HSEsol predicts that ordered GaTe0.5Se0.5 [R3m] (under an applied pressure of 4 GPa) has a calculated bandgap energy of 0.54 eV. In experiments on GaTe0.5Se0.5 (alloy, monoclinic, C2/m), the band gap is 1.8 eV (nanostructure, photoluminescence).

PET-MAD-S 1.6 (machine-learned potential) gives V3Na2S6Te [P-62m] an enthalpy of formation of -1.13 eV/atom.

MACE-MPA-0 (machine-learned potential) gives ZnCd2MgS4 [P3m1] (P3m1-type order, 30% pairs of dissimilar atoms) an energy relative to the P3m1 ordering with 40% unlike pairs of 0.711 meV/atom.

DFT-LDA gives TiZrBa2O6 [P4/mmm] (+2.4% strain along [100], no Poisson relaxation) a mean nearest-neighbour (NN) spacing of 2.175 Å, a smallest first-neighbour distance of titanium of 1.981 Å and a largest Ti–ligand distance in the first coordination shell of 2.040 Å.

revPBE predicts that SnIn2CuO6 [P-6m2] has a magnetization M of 0.09 μB per atom.

PET-OMat-S (machine-learned potential) gives Cr6BSnSi [P-6] an isotropic shear modulus μ (Hill approximation) of 63.69 GPa, a Hill-averaged Young's modulus of 168.6 GPa, a C11 of 251.9 GPa, a C12 of 137.0 GPa, a C13 of 110.5 GPa and a C33 of 224.7 GPa.

PET-OMat-S (machine-learned potential) gives In2GaAlS6 [R3] (R3 order with 12% unlike pairs) a volume of 20.5 Å³ per atom.

SevenNet-0 (machine-learned potential) gives KLaHf2O6 [Amm2] (remark: without LO-TO splitting) a maximum zone-center phonon frequency (no LO-TO splitting) of 747 cm-1.

PBE+SOC predicts that fluorite-type nickel disilicide has a near-Fermi-level density of states (DOS, window half-width ≈ 0.2 eV) of 0.294 states/eV per atom and a mean carrier speed at the Fermi energy of 6.646 10⁵ m/s.

optB86b-vdW predicts that GaInO3 [R-3] (remark: doubtful: it includes the strain energy of another functional's geometry) has an enthalpy of formation of -1.88 eV/atom.

PBE0 predicts that SnGeTe2 [Cm] (+1.5% biaxial strain in the (001) plane) has a calculated bandgap energy of 1.03 eV.

MACE-MPA-0+D3(BJ) (machine-learned potential) gives 1T-SnSSe a K_0 of 32 GPa.

DFT-LDA predicts that Nb3Hf2N5 [P-6m2] has an enthalpy of formation of -1.67 eV/atom.

DFT (PBEsol) predicts that ordered CrP0.5As0.5 [P-6m2] (under an applied pressure of 1.5 GPa) has a magnetization M of 1.05 μB per atom.

MACE-MPA-0 (machine-learned potential) predicts that rock-salt manganese(II) oxide [Fm-3m] (remark: not the ground state) has a K_0 of 180 GPa. Experimentally, it has a bulk modulus of 146.7 GPa (300 K, isothermal, from adiabatic modulus).

DFT (PBE) predicts that W4Mo3 [C2/m] (remark: doubtful: it includes the strain energy of another functional's geometry) has an enthalpy of formation of 0.01 eV/atom.

DFT (PBEsol) predicts that ordered Ge0.25Si0.75O2 [Pmmm] has a unit cell dimension a of 2.734 Å, a length of lattice vector b of 6.004 Å, a unit-cell edge length c of 6.033 Å, a theoretical density of 4.778 g/cm3, a mean nearest-neighbour (NN) spacing of 1.787 Å and a smallest first-neighbour distance of oxygen of 1.770 Å.

DFT (PBE) gives Na3OCl [Pm-3m] (ε_biax = +1% in the (001) plane) an average high-frequency dielectric constant of 2.880, a mean long-wavelength refractive index of 1.697 and an optical anisotropy Δn (n_e − n_o) of -0.003.

HSE06@PBE predicts that wurtzite aluminum antimonide has a calculated smallest valence-to-conduction band gap at the same k-point of 1.583 eV. As measured, AlSb (F-43m) has a smallest direct gap of 2.22 eV (300 K).

SevenNet-l3i5 (machine-learned potential) predicts that RhNb [Pmma] has a volume of 16.2 Å³ per atom. Measurements on it find a volume of 15.25 Å³/atom (diffraction).

HSE06@PBE gives ordered Sn0.5Ge0.5Se [P21/m] a calculated smallest valence-to-conduction band gap at the same k-point of 1.246 eV.

HSE06 hybrid DFT predicts that an ultrathin sheet of SnTiS4 (remark: doubtful: the step to a band edge, which was taken from another method's bands, may not hold here) has a calculated smallest valence-to-conduction band gap at the same k-point of 1.533 eV.

PET-MAD-S 1.6 (machine-learned potential) gives HfTiCN [R3m] (uniaxial strain ε = -0.5% along [11-20]) a strain energy per atom of 0.417 meV/atom and a uniaxial tensile stress (negative in compression) of -2.239 GPa.

DFT (PBEsol) gives zinc-blende ZnS a K_0 of 78 GPa. Measurements on it find a bulk modulus of 75 GPa (zincblende).

PET-MAD-S 1.6 (machine-learned potential) gives NbHf3O8 [P-4m2] (ε_biax = -1.6% in the (110) plane) a strain energy per atom of 8.462 meV/atom and an avg. in-plane stress (+ = tension) of -7.968 GPa.

DFT (PBEsol) predicts that an ultrathin sheet of manganese phosphorus trisulfide (MnPS3) (remark: not the ground state) has a maximum atom-resolved spin moment of 4.038 Bohr magnetons.

DFT (PBE) predicts that Ru2SrBaO6 [Imm2] (ε_biax = -0.5% in the (001) plane) has a magnetization M of 0.38 μB per atom.

r2SCAN meta-GGA predicts that RuCu [P-6m2] has a near-Fermi-level density of states (DOS, window half-width ≈ 0.2 eV) of 1.193 states/eV per atom and a mean carrier speed at the Fermi energy of 3.771 10⁵ m/s.

DFT-LDA predicts that orthorhombic yttrium orthoaluminate (remark: doubtful: it includes the strain energy of another functional's geometry) has an enthalpy of formation of -3.74 eV/atom. In the lab, it shows a formation enthalpy of -1813.4 kJ/mol (perovskite, 298 K).

CHGNet 0.3.0 (machine-learned potential) gives Ti2SnBa3O9 [P4/mmm] (ε_biax = +0.5% in the (100) plane) a volume of 13.8 Å³ per atom.

rSCAN predicts that zinc-blende Si0.5Ge0.5 has a volume of 21.4 Å³ per atom.

revPBE gives Cu4CsSe3 [P4/mmm] a near-Fermi-level density of states (DOS, window half-width ≈ 0.2 eV) of 0.505 states/eV per atom.